Experimentally, ThOTe (P4/nmm) has a volume of 21.27 Å³/atom (100 K, diffraction). Calculations on ThOTe [#129] with r²SCAN+rVV10 yield a volume of 22 Å³ per atom.